monoclinic ordered Sn0.125Ge0.125Si0.75 (space group Pm, No. 6) (uniaxial [010] strain of -0.75%) was studied in DFT-PBEsol, where its a-axis lattice constant equals 6.858 Å, its unit-cell parameter b equals 3.930 Å, its length of lattice vector c equals 6.871 Å, its mass per unit volume equals 3.425 g/cm³, its ⟨dNN⟩ equals 2.380 Å and its shortest Ge nearest-neighbour distance equals 2.395 Å. hexagonal Ga3NO3 (space group P6_3/m, No. 176) (+0.5% (0001) biaxial strain) was studied in vdW-DF-C09, where its calculated bandgap equals 0.0 eV. Within PBEsol+D3(BJ), hexagonal In2GaAs3 (space group P6_3mc, No. 186) (+0.5% (0001) biaxial strain) is found to have a volume per atom of 26 A^3/atom. hcp Mg (space group P63/mmc) (+2% biaxial strain in the (0001) plane) was studied in DFT-PBEsol, where its DOS near EF (about ±0.2 eV) equals 0.419 states/eV per atom, its average Fermi velocity equals 10.04 10⁵ m/s, its energy relative to the unstrained structure equals 4.126 meV atom⁻¹ and its average of the two in-plane principal stresses (tension taken as positive) equals 1.527 GPa. trigonal ordered ZnS0.375Se0.375Te0.25 (space group P3m1, No. 156) was studied in PBE+D3, where its volume per atom equals 23 A^3/atom. Within DFT-PBEsol, Li2KInF6 (space group Fm-3m) is found to have a volume per atom of 18 A^3/atom. Within DFT (r2SCAN), KYZr2O6 (space group P4/mmm) is found to have a volume per atom of 14 A^3/atom. A nanosheet of AsSbSeTe2 (strained +6% along both in-plane axes) was studied in GLLB-SC, where its calculated bandgap equals 0.4 eV. Within MACE-MPA-0 (machine-learned potential), tetragonal barium iron niobate (space group P4/mmm, No. 123) (+1.5% (001) biaxial strain) is found to have an energy relative to the unstrained structure of 4.771 meV atom⁻¹ and an average of the two in-plane principal stresses (tension taken as positive) of 3.569 GPa. Within rigid-ion Morse (force field), Ti3GeO8 (space group Cmmm) (+2.4% biaxial strain in the (010) plane) is found to have a volume per atom of 11 A^3/atom. Within PW91, Fe5Co3Ni2 (space group Cmmm) is found to have a DOS near EF (about ±0.2 eV) of 1.102 states/eV per atom, a spin polarization ratio near the Fermi energy of -39.20 % and a largest atomic spin magnetic moment of 2.537 Bohr magnetons. Within DFT (r2SCAN), orthorhombic PbBi2RuO6 (space group Pmm2, No. 25) (at p = 4 GPa) is found to have an a-axis lattice constant of 3.922 Å, a unit-cell parameter b of 7.142 Å, a length of lattice vector c of 5.463 Å, a mass per unit volume of 8.924 g/cm³, a ⟨dNN⟩ of 2.059 Å and a shortest Ru nearest-neighbour distance of 1.814 Å. monoclinic WO3 (space group P21/c) (-1.6% uniaxial strain along [100]) was studied in DFT-PBE, where its volume per atom equals 14 A^3/atom. Measurements on unstrained WO3 (P21/c) find a volume of 13.24 Å³/atom (diffraction). Within rev-vdW-DF2, trigonal ordered Sn0.75Si0.75Ge0.5C (space group P3m1, No. 156) (uniaxial [1-100] strain of -4.5%) is found to have a DOS near EF (about ±0.4 eV) of 0.149 states/eV per atom, an energy relative to the unstrained structure of 16.18 meV atom⁻¹ and a σ_uniaxial (tensile > 0) of -6.780 GPa. rocksalt cadmium oxide was studied in DFT-PBEsol, where its aggregate compressional wave velocity VP equals 5.063 km s⁻¹, its polycrystalline transverse sound velocity equals 2.419 km s⁻¹ and its elastic Debye temperature θD equals 345.6 K. In experiments on it, the Debye temperature is 255 K (NaCl structure, diffraction, divalent-ion scattering factors, X-ray Debye-Waller factors). Within MACE-MPA-0 (machine-learned potential), rhombohedral Ru5Ir (space group R32, No. 155) (remark: without LO-TO splitting) is found to have an ω_max(Γ) of 213 1/cm. CdSnO3 (space group R32) was studied in DFT-PBE (remark: doubtful: it includes the strain energy of another functional's geometry), where its E_form equals -1.3 eV atom⁻¹. triclinic SiPCl (space group P1, No. 1) (uniaxial ε_[001] = +1.6%, ε⊥ = 0) was studied in r2SCAN+D3(BJ), where its hole conductivity effective mass (directional harmonic mean) equals 0.414 m₀, its energy relative to the unstrained structure equals 1.787 meV atom⁻¹ and its σ_uniaxial (tensile > 0) equals 1.474 GPa. Within DFT (LDA), CoNiAl2 (space group P21) (at 6 GPa) is found to have a DOS near EF (about ±0.2 eV) of 0.745 states/eV per atom. Within DFT-PBEsol, YAlN2 (space group P4/mmm) is found to have a hole conductivity effective mass (directional harmonic mean) of 0.226 m₀, an isotropic shear modulus μ (Hill approximation) of 139.9 GPa, a Hill-averaged Young's modulus of 335.6 GPa, a c11 of 376.5 GPa and a c12 of 76.31 GPa. monoclinic ZnN4H8Br2 (space group C2/m, No. 12) was studied in PET-MAD-S 1.6 (machine-learned potential), where its volume per atom equals 10 A^3/atom. B32 LiGa (in the LiAl lattice) was studied in DFT-PBEsol (remark: without LO-TO splitting), where its ω_max(Γ) equals 334 1/cm. Ba4Nb2O9 (space group P63/m) (+2.4% biaxial strain in the (0001) plane) was studied in PBE0, where its calculated minimum direct band gap equals 5.911 eV. Within DFT-PBE, rhombohedral Cd2BiTaO6 (space group R-3, No. 148) (remark: without LO-TO splitting) is found to have an ω_max(Γ) of 712 1/cm. hexagonal BaVSe3 (space group P6_3/mmc, No. 194) (treated as non-magnetic) was studied in DFT-PBEsol, where its a-axis lattice constant equals 6.926 Å, its length of lattice vector c equals 5.662 Å, its mass per unit volume equals 6.003 g/cm³ and its ⟨dNN⟩ equals 2.679 Å. Measurements on BaVSe3 (P63/mmc) find a = 6.999, c = 5.862 Å (diffraction). trigonal ordered In0.125Ga0.875Se0.875S0.125 (space group P3m1, No. 156) (under +2.25% shear between [1-100] and [0001]) was studied in r2SCAN+D3(BJ), where its effective mass of electrons equals 0.16 m₀. Within DFT-PBEsol, tetragonal RuPt (space group P4/mmm, No. 123) is found to have a volume per atom of 14 A^3/atom. tetragonal ordered In0.5Ga0.5Se (space group P4/ncc, No. 130) was studied in r2SCAN+rVV10 (remark: doubtful: it includes the strain energy of another functional's geometry), where its energy per atom referenced to the P3m1 structure equals 16.93 meV atom⁻¹. Within PBE+U, TmEuNiAs2 (space group P63mc) is found to have an a-axis lattice constant of 4.239 Å and a length of lattice vector c of 14.21 Å. Within DFT-PBEsol, monoclinic MgZn6O7 (space group C2/m, No. 12) (uniaxial [010] strain of -2.4%) is found to have a calculated bandgap of 1.1 eV. Within DFT (r2SCAN), monoclinic TiTaVSi6 (space group P2, No. 3) (-2% (001) biaxial strain) is found to have a DOS near EF (about ±0.2 eV) of 0.257 states/eV per atom, an energy relative to the unstrained structure of 16.62 meV atom⁻¹ and an average of the two in-plane principal stresses (tension taken as positive) of -9.997 GPa. rhombohedral ordered In0.2Ga0.8P0.6As0.4 (space group R3m, No. 160) was studied in DFT (LDA), where its effective mass of electrons equals 0.07 m₀.